Simulation summary

Pb2BiTaO6 (#123) was studied in DFT (r2SCAN), where its electronic DOS in a window of about ±0.2 eV centered on the Fermi energy equals 0.195 states/eV per atom.
Within PBE+U, EuRu2CGe (Cmcm) is found to have a highest spin moment of any atom of 6.650 μ_B.
Within DFT (r2SCAN), MoFe2Al (#139) ((001) plane strained biaxially by -1.5%) is found to have a volume per atom of 12.8 Å³/atom.
ordered Sn0.5Si0.5O2 (#65) (+0.8% strain applied along the [100] axis) was studied in DFT (PBEsol), where its ε_s equals 12.7.
Experiment gives CO2 (Pa-3) a volume of 14.82 Å³/atom (150 K, diffraction). alpha-quartz-type CO2 was studied in PW91, where its volume per atom equals 7.4 Å³/atom.
Pd3In2 (#166) was studied in vdW-DF-C09, where its volume per atom equals 17.1 Å³/atom.
Mg2HgS2Se (#156) was studied in HSE03, where its computed E_gap equals 1.42 eV.
Al3As2Sb (P3m1) (+1.5% biaxial strain in the (10-10) plane, other dimensions held) was studied in hybrid DFT (HSE06), where its computed E_gap equals 1.29 eV.
ordered Hf0.5Zr0.5O2 (#47) was studied in DFT (PBEsol), where its volume per atom equals 12.5 Å³/atom.
Ta2VN3 (P-6) was studied in PET-OMat-S (machine-learned potential), where its softest optical mode frequency at q = 0 (negative if unstable) equals 150.4 cm⁻¹.
WMoSe2Te2 (P-6m2) (+2.4% biaxial strain in the (0001) plane) was studied in HSE06@PBE (remark: doubtful: the step to a band edge, which was taken from another method's bands, may not hold here), where its computed smallest direct gap equals 0.787 eV.
Within DFT (PBEsol), Y3Sc4AlN8 (#47) is found to have a formation energy of -1.76 eV per atom.
Within DFT (PBE), CuCa2GaSe4 (#121) is found to have a directionally averaged hole effective mass (harmonic mean) of 3.836 m_0, an elastic stiffness coefficient c11 of 45.30 GPa, an elastic stiffness coefficient c12 of 37.59 GPa, an elastic stiffness coefficient c13 of 37.33 GPa and an elastic stiffness coefficient c33 of 64.18 GPa.
As measured, CdO (rock-salt, Fm-3m) has a density of 8.2 g/cm³. Within DFT (PBEsol), zinc-blende CdO is found to have a mass density of 6.555 g/cc, a mean NN distance of 2.194 Å, a unit-cell edge length a of 5.067 Å and a Cd-site bond length averaged over the 4 nearest neighbours of 2.194 Å.
ordered Sc0.5Al0.5N (#166) was studied in DFT (PBEsol), where its mass density equals 4.261 g/cc and its mean NN distance equals 2.111 Å.
Within DFT (PBEsol), 2H-Si0.5Ge0.5 is found to have an incompressibility of 82 GPa.
SnMgO2 (#11) was studied in r2SCAN+D3(BJ), where its volume per atom equals 15.6 Å³/atom.
Within DFT (PBE), YSc2Al2N5 (Cm) is found to have a directionally averaged hole effective mass (harmonic mean) of 0.443 m_0.
Within DFT-LDA, Sn3GeSi2N8 (Pm) (+0.75% biaxial strain in the (100) plane) (remark: doubtful) is found to have a directionally averaged hole effective mass (harmonic mean) of 1.716 m_0.
Within DFT (PBEsol), LaGa6 (Pm-3m) is found to have a softest optical mode frequency at q = 0 (negative if unstable) of -64.14 cm⁻¹.
Within SCAN, VNbCN (#156) ((0001) in-plane biaxial strain of +3%, no out-of-plane cell relaxation) is found to have an electronic DOS in a window of about ±0.2 eV centered on the Fermi energy of 0.583 states/eV per atom, a ⟨v_F⟩ of 3.375 10⁵ m/s, an elastic strain energy of 38.16 meV per atom and an average in-plane stress (tensile positive) of 19.94 GPa.
ordered Hf0.5Zr0.5NbO4 (#25) was studied in DFT (PBE) (remark: doubtful), where its electronic DOS in a window of about ±0.4 eV centered on the Fermi energy equals 0.519 states/eV per atom.
Within PBE+D3(BJ)+U, orthorhombic ZnSiN2 (Pna21) (+1% biaxial strain in the (001) plane, other dimensions held) is found to have a m_e* of 0.33 m_0.
ordered BaZr0.5Ti0.5O3 (#38) (+0.5% strain applied along the [100] axis) was studied in PET-MAD-S 1.6 (machine-learned potential), where its volume per atom equals 14.1 Å³/atom.
TaRu (#166) was studied in rev-vdW-DF2, where its electronic DOS in a window of about ±0.2 eV centered on the Fermi energy equals 1.065 states/eV per atom and its ⟨v_F⟩ equals 4.864 10⁵ m/s.
Experimentally, unstrained GaAs (F-43m) has a volume of 22.59 Å³/atom (diffraction). Within bond-order (force field), ZB GaAs (+1% strain applied along the [110] axis) is found to have a volume per atom of 22.8 Å³/atom.
HfTaSi2 (#25) (constrained to the TiTaSi2 lattice) was studied in DFT (PBEsol), where its mean NN distance equals 2.578 Å and its Hf-site bond length averaged over the 12 nearest neighbours equals 2.784 Å.
IrRhCo2 (#10) was studied in DFT (r2SCAN) (remark: doubtful), where its ⟨v_F⟩ equals 3.386 10⁵ m/s.
Within DFT (r2SCAN), Hf2Ti5N7 (#12) (C2/m-ordered, unlike-pair fraction 48%) is found to have a mass density of 8.080 g/cc, a mean NN distance of 2.121 Å, a unit-cell edge length a of 9.708 Å, a cell parameter along the b axis of 4.339 Å, a c-axis lattice parameter of 6.847 Å and a conventional unit cell angle β of 98.24 deg.
Within PBE+U, AgCoCrO4 (#74) is found to have a highest spin moment of any atom of 2.720 μ_B.
Na2CdSe2 (#72) was studied in DFT (PBEsol), where its aggregate shear-wave velocity V_S equals 1.530 km/s and its elastic Debye temperature θ_D equals 172.9 K.
ordered Hf0.25Ti0.75O2 (#111) was studied in DFT (r2SCAN), where its volume per atom equals 10.1 Å³/atom.